crystal; symmetry; case; method; remark; result; observed
LaIrSi₃; #107; ε_biax = -0.75% in the (110) plane; PBEsol; -; lowest optical phonon at the zone centre (negative if imaginary) 115.0 cm⁻¹; -
Ba₂HfZrO₆; #225; pressure: 3 GPa; LDA; -; mean electron effective mass 0.46 electron masses; -
Fe₂CoPt; #38; -; PBE; -; "density of states within about 0.4 eV of the Fermi level 1.017 states/eV per atom; spin polarisation near the Fermi level -51.17 %; largest spin moment on one atom 2.830 μB"; -
SrPbGe₂O₆; #123; under uniaxial strain of +1.5% in the [001] direction; PBEsol; -; volume 11.2 Å³ per atom; -
NbSSe; -; sheet, biaxially strained in plane by +2%; r²SCAN; without LO-TO splitting; highest zone-center phonon frequency 356 cm⁻¹; -
LaYO3; P-3m1; +1% biaxial strain in the (10-10) plane; GW (G0W0@PBEsol); -; theoretical smallest direct gap 5.498 eV; -
Mg₂InGa₃O₈; #166; -; r²SCAN; doubtful; hole mass (harmonic mean over directions) 1.554 m_e; -
Fe5Co3; Im-3m; -; PBE; -; "density of states within about 0.2 eV of the Fermi level 0.396 states/eV per atom; spin polarisation near the Fermi level -16.80 %; largest spin moment on one atom 2.734 μB"; -
BaLa₂MnO₅; #140; -; PBE+U; -; volume 16.0 Å³ per atom; -
InN; #216; -; GFN1-xTB (tight binding); -; volume 17.4 Å³ per atom; InN (P63mc): volume 15.39 Å³/atom (diffraction)
BaFe₂PAs; #107; ε_biax = +1.5% in the (110) plane; PBEsol; -; strain normal to the (110) plane -0.779 %; -
CuZnO₂; #46; -; PBE; -; net magnetic moment 0.11 μB per atom; -